Simulation summary

HSE06@PBE run on ordered Hf0.75Zr0.25O2 [C2/m, #12] finished: calculated band gap = 5.79 eV
hybrid DFT (HSE06) run on CaTiO3 (calcium titanium oxide) [R3m, #160] finished: calculated band gap = 3.89 eV [lab value: CaTiO3 (perovskite, Pnma): band gap = 3.5 eV (approximate)]
DFT (r2SCAN) run on C1 Ge7 [P3m1, #156], +0.8% biaxial strain in the (0001) plane finished: lattice constant a = 3.856 Å, lattice constant c = 12.66 Å, density = 5.298 g/cm³, mean distance to the nearest neighbour = 2.292 Å, shortest distance from C to its first shell of neighbours = 2.015 Å, longest distance from C to its first shell of neighbours = 2.300 Å
DFT (PBE) run on delta-molybdenum mononitride [P63mc, #186] finished: volume = 10.1 Å³ per atom [lab value: volume = 10.01 Å³/atom (diffraction)]
PBE+D3(BJ) run on alpha-bismuth(I) iodide, started as C2/m (form 2) finished: energy relative to the C2/m (form 1) structure = 0.040 meV/atom
DFT (r2SCAN) run on Al1 In1 O6 Zn3 [R3m, #160] finished: lattice constant a = 3.249 Å, lattice constant c = 41.28 Å, density = 5.729 g/cm³, mean distance to the nearest neighbour = 1.950 Å
DFT (PBE) run on cubic BZO [Pm-3m, #221], at 6 GPa finished: lowest optical phonon at the zone centre (negative if imaginary) = 114.7 cm⁻¹
DFT (r2SCAN) run on ordered In0.5Ga0.5Se, free-standing 2D crystal, +3.2% uniaxial strain along a shortest lattice vector (remark: doubtful) finished: electron affinity = 4.49 eV
PET-OMat-S (machine-learned potential) run on Mg2TeS [Cm] finished: volume = 28.2 Å³ per atom
AM05 run on ordered MnSe0.5Te0.5, free-standing 2D crystal (remark: not the ground state) finished: density of states within about 0.2 eV of the Fermi level = 0.930 states/eV per atom, spin polarisation near the Fermi level = 28.97 %, largest spin moment on one atom = 2.311 μB
DFT (PBE) run on TiSiO4 [Cmmm] (remark: doubtful) finished: lowest optical phonon at the zone centre (negative if imaginary) = 25.68 cm⁻¹
AM05 run on ordered Ba0.5Sr0.5HfO3 [Cmmm, #65], +0.75% uniaxial strain along [100] finished: calculated smallest direct gap = 3.719 eV
DFT (PBEsol) run on Nb1 S4 W1, free-standing 2D crystal finished: work function = 5.95 eV
DFT (PBE) run on Ir3 Pt1 [Pm-3m, #221] finished: bulk modulus = 314 GPa
DFT (PBEsol) run on L11 NiCu (remark: doubtful) finished: density of states within about 0.2 eV of the Fermi level = 0.851 states/eV per atom
DFT (r2SCAN) run on ordered MoSe1.5Te0.5 [P3m1, #156] finished: calculated band gap = 0.69 eV [lab value: MoSe1.5Te0.5 (alloy, P63/mmc): optical gap = 1.42 eV (1 layer, photoluminescence peak)]
B3LYP run on ordered GaP0.25As0.75 [Amm2, #38] finished: calculated smallest direct gap = 1.896 eV [lab value: GaP0.25As0.75 (alloy, F-43m): band gap = 1.72 eV (film, photoluminescence)]
vdW-DF-C09 run on LaYAl2O6 [R32] finished: mean electron mass = 1.29 electron masses
DFT (PBEsol) run on Cd4Se3S [Pm-3m], +2% biaxial strain in the (001) plane finished: energy relative to the unstrained cell = 6.696 meV/atom, mean in-plane stress, positive in tension = 2.508 GPa
DFT (r2SCAN) run on TaB2 (tantalum diboride) [P63/mmc, #194] finished: density = 11.49 g/cm³, mean distance to the nearest neighbour = 1.955 Å, lattice constant a = 3.045 Å, lattice constant c = 14.59 Å, mean distance from the Ta site to its 10 nearest neighbours = 2.414 Å [lab value: TaB2 (P6/mmm): density = 12.58 g/cm³]
RPBE run on ordered MnZr0.5Ti0.5O3 [R3, #146], +3.6% biaxial strain in the (0001) plane (remark: not the ground state) finished: net moment = 1.00 μB per atom
DFT (PBE) run on Gd1 Li1 O1 S1 [P4/nmm, #129], -0.5% biaxial strain in the (001) plane finished: largest spin moment on one atom = 6.770 μB, energy relative to the unstrained cell = 0.532 meV/atom, mean in-plane stress, positive in tension = -0.858 GPa
PET-OMAD-S (machine-learned potential) run on BaF2 (barium difluoride) [P-62m, #189] finished: volume = 17.4 Å³ per atom [lab value: BaF2 (Fm-3m): volume = 19.86 Å³/atom (diffraction)]
DFT (PBE) run on N8 Si1 Ti5 [I-4, #82] finished: mean electron mass = 1.29 electron masses